Calculated properties

Within HSE06 hybrid DFT, orthorhombic TlAg5Te4 (Immm) is found to have a calculated band gap with spin-orbit coupling of 0.00 eV.
Within r2SCAN meta-GGA, tetragonal VNi7As2 (I4/mmm) (remark: metallic, and in good metals electrons carry most of the heat) is found to have a bulk over shear modulus of 2.73, a longitudinal sound speed of 5.77 km/s, a transverse sound speed of 2.86 km/s, a mean sound speed of 3.21 km/s, a Debye temperature of 414 K and a minimum lattice thermal conductivity of 1.2 W/(m K).
monoclinic CsAgAc2F8 (P2/m) was studied in HSE06 hybrid DFT, where its calculated band gap equals 5.10 eV.
Within r2SCAN+rVV10, orthorhombic C4H6ClLiN2 (Pca21) is found to have a volume of 12.2 Å³ per atom. Experiment gives it a volume of 13.21 Å³/atom (170 K, diffraction).